Q: What does r2SCAN+SOC give for Ca5Cd4Sn in P4/mmm?
A: The density of electronic states g(E) within roughly 0.2 eV on either side of the Fermi level is 0.565 states/eV per atom.

Q: What does PBEsol+D3(BJ) give for ordered MgP0.5Sb1.5 in #36 (remark: doubtful: it includes the strain energy of another functional's geometry)?
A: The E_form is 0.10 eV per atom.

Q: What does DFT-r2SCAN give for Co3Fe2Ga in #164 (+3% biaxial (0001) strain at constant perpendicular cell length)?
A: The net magnetic moment μ is 1.67 μB/atom.

Q: What does PET-MAD-S 1.6+D3(BJ) (machine-learned potential) give for F2Fr3H in #164?
A: The B_0 is 22 GPa.

Task: estimate the r2SCAN+rVV10 result for C6H4F8N2O6 in #2 ((100) in-plane biaxial strain of -0.8%).
Answer: mean atomic volume 10.0 A^3/atom
In the lab, unstrained C6H4F8N2O6 (P-1) shows a volume of 11.69 Å³/atom (293 K, diffraction).

Task: estimate the Stillinger-Weber (force field) result for ordered Cd0.6Zn0.4S in #119.
Answer: G_H 34.46 GPa, Hill-averaged Young's modulus 88.97 GPa, elastic constant C11 133.6 GPa, elastic constant C12 36.34 GPa, elastic constant C13 48.24 GPa and elastic constant C33 106.2 GPa

Q: What does DFT-r2SCAN give for GeS2Se2Sn in #8 (remark: doubtful: it includes the strain energy of another functional's geometry)?
A: The E_form is -0.31 eV per atom.

Q: What does DFT (LDA) give for NiAl4 in I4/m?
A: The mean atomic volume is 13.9 A^3/atom.

Q: What does MACE-MPA-0+D3(BJ) (machine-learned potential) give for ordered GaSe0.75S0.25 in #186?
A: The lowest optical phonon frequency at Γ (imaginary shown as negative) is 13.94 cm-1.

Task: estimate the GFN1-xTB (tight binding) result for ordered PbS0.25Te0.75 in #166 ((0001) in-plane biaxial strain of -3%).
Answer: ΔE vs. the undeformed cell 12.41 meV/atom and mean in-plane stress (negative in compression) -2.267 GPa

Task: estimate the PET-OMat-S (machine-learned potential) result for NaTlZn2P2 in P-3m1.
Answer: E_form -0.27 eV per atom

Task: estimate the DFT-PBEsol result for AlNi6Te2 in #107 ([001] axis strained uniaxially by -1.5%).
Answer: mean atomic volume 14.0 A^3/atom

Q: What does DFT-r2SCAN give for BeCu2ZrS4 in Ama2?
A: The mean atomic volume is 17.7 A^3/atom.

Task: estimate the PBEsol+DMFT result for Cr2N4NbW4Zr in #107 ([001] axis strained uniaxially by -1.2%).
Answer: largest paramagnetic-state d-shell local moment at long times 0.091 μB, largest unscreened (instantaneous) d-shell local moment 1.808 μB and mass enhancement m*/m 1.051

Task: estimate the DFT (LDA) result for W6PtNi in P4/mmm.
Answer: density of electronic states g(E) within roughly 0.2 eV on either side of the Fermi level 0.803 states/eV per atom

Q: What does SCAN give for PbSnSeTe in P3m1 (remark: doubtful: it includes the strain energy of another functional's geometry)?
A: The E_form is -0.24 eV per atom.

Task: estimate the r2SCAN+rVV10 result for TaPt3Se8 in C2/m (at 2 GPa).
Answer: mean atomic volume 21.1 A^3/atom

Q: What does EAM (force field) give for Ag7Cu in #47?
A: The Debye temperature derived from elastic moduli is 230.8 K.

Task: estimate the rev-vdW-DF2 result for Cl2HK in #11.
Answer: E_form -1.34 eV per atom

Task: estimate the DFT-HSE06 result for FePd5Sb in #123 ([110] axis strained uniaxially by -0.75%).
Answer: theoretical bandgap 0.00 eV

Task: estimate the DFT-r2SCAN result for CoNiSi4 in #59 ((100) in-plane biaxial strain of +3%).
Answer: distance from Co to its farthest first-shell neighbor 2.351 angstrom and strain perpendicular to the (100) plane -2.264 %

Task: estimate the DFT-HSE06 result for Hg2MgS2Se in #5.
Answer: theoretical lowest direct band-gap energy E_dir 2.011 eV

Task: estimate the DFT-PBEsol result for Cu2O4SnZn in #1.
Answer: energy relative to the C2/m ordering 18.82 meV/atom

Task: estimate the DFT-PBEsol result for BeHg4S5 in #160.
Answer: mean atomic volume 23.1 A^3/atom